DFT results

SnHf₃O₈ (space group No. 215) was studied in MACE-MPA-0 (machine-learned potential), where its mean atomic volume equals 11 Å³/atom.
Within PBEsol, InAuCuIrSc₄ (space group No. 10) is found to have a mean atomic volume of 18 Å³/atom.
Within MS-PBEl, WRhAl2 (space group Cmmm) is found to have a mean atomic volume of 14 Å³/atom.
Within r²SCAN+D3(BJ), Rb2NbVO2I8 (space group P-1) is found to have a mean atomic volume of 33 Å³/atom.
Within r2SCAN, CuIr₄RuW₂ (space group No. 156) is found to have a mean atomic volume of 14 Å³/atom.
Within MACE-MPA-0 (machine-learned potential), K2LiBP2 (space group C2/m) is found to have a mean atomic volume of 24 Å³/atom.
Within r2SCAN, Ni₂LaPN (space group No. 63) is found to have a mean atomic volume of 14 Å³/atom.
As measured, Ti (Im-3m) has a volume of 17.68 Å³/atom (298 K, diffraction). bcc titanium was studied in AM05, where its mean atomic volume equals 17 Å³/atom.
TaRhP (space group Pnma) was studied in r²SCAN+D3(BJ)-ATM, where its mean atomic volume equals 14 Å³/atom.
Within rVV10, MnCa₂Br₆ (space group No. 12) is found to have a mean atomic volume of 30 Å³/atom.
Within r2SCAN, Cu₂PtY₃CdMg₂ (space group No. 38) is found to have a mean atomic volume of 21 Å³/atom.
Ag4Zn2TiGeSe8 (space group C2) was studied in PET-MAD-S 1.6 (machine-learned potential), where its mean atomic volume equals 25 Å³/atom.
Al3GaB8 (space group Fmmm) was studied in PET-OMAD-S (machine-learned potential), where its mean atomic volume equals 9 Å³/atom.
Within N12, ordered Zr₂Al₀.₇₅In₀.₂₅ (space group No. 44) is found to have a mean atomic volume of 21 Å³/atom.
Ga₃AlN₂PSb (space group No. 44) was studied in PET-OMat-S (machine-learned potential), where its mean atomic volume equals 17 Å³/atom.
Within EAM (force field), W2Co3 (space group Fdd2) (remark: doubtful: it relaxed to a cell whose proportions differ from the given one's by over 8%) is found to have a mean atomic volume of 13 Å³/atom.